Simulation summary

In the lab, HgTe (F-43m) shows a volume of 33.85 Å³/atom (diffraction).
Task: estimate the B1WC result for HgTe (F-43m).
Answer: mean atomic volume 34.1 Å³ per atom

In experiments on AgAlSe2 (chalcopyrite, I-42d), the band gap is 2.55 eV.
Task: estimate the GW (G₀W₀@HSE06) result for silver aluminum selenide (Ama2, no. 40).
Answer: computed electronic band gap 0.87 eV